Calculated properties

crystal  symmetry  case  functional  remark  result  experimental value
Ag6SrAs2  #123  at 3 GPa  DFT (r2SCAN)  -  change in cell volume -3.560 %  -
SnMgCs2Te4  #121  -  WC  -  calculated bandgap 1.00 eV  -
Au2InPd7Sn2  Cm  at 10 GPa  DFT (PBEsol)  -  volume per atom 15.5 Å³/atom  -
europium tribromide  #63  -  rev-vdW-DF2  -  density 5.564 g cm⁻³; mean nearest-neighbour distance 2.961 Å; unit cell dimension a 4.086 Å; unit cell dimension b 12.59 Å; unit-cell parameter c 9.092 Å; mean Eu-site bond distance (CN = 8) 3.018 Å  density = 5.4 g/cm³ (orthorhombic), a = 4.012 Å (Guinier powder X-ray diffraction, on the paper's own axes)
beta-indium(II) selenide  #194  -  HSE06+D3  -  volume per atom 30.3 Å³/atom  -
TaLiS3  #62  -  MACE-MPA-0+D3(BJ) (machine-learned potential)  -  volume per atom 18.0 Å³/atom  -
La2CaO4  #63  -  PBEsol+D3  -  conduction-band effective mass 0.98 m0  -
Cd3MgSeTe3  #38  -  hybrid DFT (HSE06)  -  formation energy per atom -0.73 eV atom⁻¹  -
GaIr2Fe4Si  #115  -  DFT (PBEsol)  -  speed of sound (shear waves, polycrystal) 2.633 km s⁻¹; Debye temperature from elastic wave velocities 382.7 K  -
BaTiO3  Amm2  -  hybrid DFT (HSE06)  doubtful  harmonic mean of the directional hole effective masses 1.374 m0  -
MnNiV2O7  C2  -3% uniaxial strain along [001]  hybrid DFT (HSE06)  not the ground state; doubtful: it relaxed to a cell whose proportions differ from the given one's by over 8%  largest atomic spin magnetic moment 4.362 μB; E_strain 3.357 meV atom⁻¹; uniaxial stress σ (positive in tension) -2.831 GPa  -
Pd5Ag4  I4/mmm  -  PET-OMat-S (machine-learned potential)  -  formation energy per atom -0.05 eV atom⁻¹  -
GaLiRu4Ge2  #123  -  DFT (PBEsol)  -  DOS near E_F (about ±0.2 eV) 0.855 states/eV per atom  -
Ge4S2SeTe  #160  R3m order with 40% unlike pairs  DFT (PBEsol)  doubtful: it relaxed to a cell whose proportions differ from the given one's by over 8%  calculated bandgap 0.29 eV  -
Al5CoRu5Nb  #119  at 3 GPa  PET-MAD-S 1.6 (machine-learned potential)  -  volume per atom 13.2 Å³/atom  -
Zn2BaAs2  #164  -  TPSSh  -  absorption edge at α = 10 μm⁻¹ 1.986 eV; reflectance at 589 nm 40.16 %; n(589 nm) 4.317; k (589 nm) 0.765; n(193 nm) 1.427; k (193 nm) 2.428  -
CuSiP2  #122  -  DFT (r2SCAN)  -  formation energy per atom -0.18 eV atom⁻¹  -
Ni7Pt  #187  +0.5% uniaxial strain along [11-20]  DFT (PBEsol)  -  average transverse strain -0.156 %  -
PbSrBa2S4  #10  -  SCAN+rVV10  -  formation energy per atom -2.01 eV atom⁻¹  -
Zr2Sn3SSe9  #156  -  PET-OMat-S+D3(BJ) (machine-learned potential)  -  lowest zone-centre optic mode frequency (negative when imaginary) 14.42 cm-1  -
Ti3Al7  C2/m  -2.4% biaxial strain in the (001) plane  OFR2  -  DOS near E_F (about ±0.2 eV) 0.462 states/eV per atom  -
AuNi2CrN  #123  -  PBEsol+SOC  not the ground state  DOS near E_F (about ±0.2 eV) 0.681 states/eV per atom; largest atomic spin magnetic moment 2.154 μB; highest atom-resolved orbital moment m_L in absolute value 0.024 μB  -
SnCdNa2Se4  #82  -  DFT-LDA  -  conduction-band effective mass 0.20 m0  -
TiCa2O3F2  #129  on the lattice of Sr2TiO3F2  PBEsol0  -  calculated E_g^dir 5.273 eV  -